When V3Ni (Pm-3n) is calculated with SevenNet-0 (machine-learned potential), the volume is 12.8 Å³ per atom.
When Pd8NiPt3 (P1) is calculated with PBEsol, the volume is 14.4 Å³ per atom.
We ran PBEsol on La2PtN2 (Fmmm) and found that its volume is 17.3 Å³ per atom.
We ran PBEsol on Cd2ZnTe3 (Cc) and found that its volume is 31.9 Å³ per atom.
When AgCuAl3 (I4mm) is calculated with r2SCAN, the volume is 15.1 Å³ per atom.
We ran PET-MAD-S 1.6 (machine-learned potential) on Ba2SrCd6N6 (P-31m) and found that its volume is 17.5 Å³ per atom.
We ran PBEsol on SrAuP (Cmc21) and found that its volume is 23.9 Å³ per atom.
We ran MACE-MPA-0 (machine-learned potential) on NaAg3ZrSe3S (R3m) and found that its volume is 27.9 Å³ per atom.
We ran r2SCAN on ZrTi5Ge3 (Amm2) and found that its volume is 17.1 Å³ per atom.
When Tl5Br4I (I4/mmm) is calculated with PBEsol, the volume is 36.3 Å³ per atom.
We ran r2SCAN on La3PdGe3 (Imm2) and found that its volume is 25.6 Å³ per atom.
When Ta3Nb3W4Mo4 (Cmmm) is calculated with PBEsol, the volume is 16.3 Å³ per atom.
We ran r2SCAN on Y4N2S2Se (C2/m) and found that its volume is 21.9 Å³ per atom.
We ran PBEsol on Hf4SeS (Amm2) and found that its volume is 19.6 Å³ per atom.
When Hf4TiVN4 (Cm) is calculated with HSE06, the volume is 12.7 Å³ per atom.
When MgCoGe (P4/nmm) is calculated with PBEsol, the volume is 15.1 Å³ per atom.
When Tl4ZnHgSn2S8 (P2) is calculated with HSE06, the volume is 28.5 Å³ per atom.
When In2Po5 (C2/m) is calculated with r2SCAN+D3(BJ), the volume is 37.4 Å³ per atom.
We ran PET-OMat-S (machine-learned potential) on NaNpCO5 (Pmn21) and found that its volume is 15.0 Å³ per atom. As measured, it has a volume of 14.16 Å³/atom (diffraction).
When Ba4N4ClF (C2) is calculated with PBEsol, the volume is 21.6 Å³ per atom.
We ran HSE06 on Mg2CuAs2O8 (P-1) and found that its volume is 12.1 Å³ per atom.
When Ga4Ge2SeS (I-4) is calculated with SOGGA11-X, the volume is 23.3 Å³ per atom.
We ran OFR2 on BaCaPb (P4/nmm) and found that its volume is 38.3 Å³ per atom.
When V4InGaC2 (P-6m2) is calculated with PET-OMat-S (machine-learned potential), the volume is 12.7 Å³ per atom.